| compound | space group | system | method | calculated Eg [eV] | measured |
|---|---|---|---|---|---|
| Sr2Fe2BiSbN | Cm | at the lattice parameters of Sr2Fe2BiAsN | DFT (r2SCAN) | 0.00 | - |
| Zr2FeSi2 | C2/m | -1.5% uniaxial strain along [001] | hybrid DFT (HSE06) | 0.00 | - |
| yttrium scandium selenide YScSe | P4/nmm | ε_biax = -0.8% in the (001) plane | OFR2 | 0.00 | - |
| lithium zirconium cobalt silicide LiZrCoSi | P-43m | - | hybrid DFT (HSE06) | 0.00 | - |
| SnPbGe4Si10 | Amm2 | (010) in-plane biaxial strain of +1.5%, no out-of-plane cell relaxation | hybrid DFT (HSE06) | 0.91 | - |
| Mg4Hg2S5Se | P3m1 | - | HSEsol | 1.15 | - |
| ordered Zr1.5Ti0.5InC | P3m1 | - | DFT (r2SCAN) | 0.00 | - |
| ordered LiMg0.5Cd0.5F3 | P4/mmm | - | DFT (LDA) | 1.88 | - |
| Nb-Fe-Ir compound NbFe6Ir | P4/mmm | - | DFT-PBEsol | 0.00 | - |
| C6H8N3O5Re | P-1 | - | r2SCAN+D3(BJ) | 3.55 | - |
| HfSnS2Te2 | P-3m1 | ε_biax = +1% in the (0001) plane | HSE06+D3(BJ) | 0.00 | - |
| Co-Ni-Ir-Al compound Co2Ni2IrAl5 | P2/m | - | DFT (LDA) | 0.00 | - |
| indium selenide In2Se5 | Cc | ε_[100] = -3%, uniaxial | HSE06+D3(BJ) | 1.99 | - |
| IrCo8 | I4/mmm | at 16 GPa | r2SCAN-L | 0.00 | - |
| ThSnS3 | P21/m | - | DFT-PBEsol | 0.86 | - |
| PbGe3O8 | C2/m | - | GW (G0W0@PBE) | 1.50 | - |
| CuSiO3 (copper metasilicate) | R3c | - | BLYP+D3(BJ) | 0.00 | CuSiO3 (dehydrated dioptase, R-3): band gap = 3.52 eV (powder, 300 K, UV-VIS reflectance) |
| tungsten cobalt platinum silicide W2CoPtSi2 | R-3m | - | MS-PBEl | 0.00 | - |
| C20H16Cl4Cu4As4 | P-1 | - | HLE17 | 1.75 | - |
| LaYSbBi | R3m | ε_[11-20] = -2%, uniaxial | hybrid DFT (HSE06) | 0.00 | - |
| SrCu3InSe4 | Ama2 | on the lattice of SrCu3InS4 | DFT-PBEsol | 0.73 | - |
| dimorphite (As4S3) | Pnma | at 2 GPa | PBE0 | 3.14 | - |
| Co-Pd compound CoPd2 | Cmcm | parallel magnetic moments | hybrid DFT (HSE06) | 0.00 | - |
| Ba2CaSe2F2 | P-4m2 | - | HSE12 | 4.06 | - |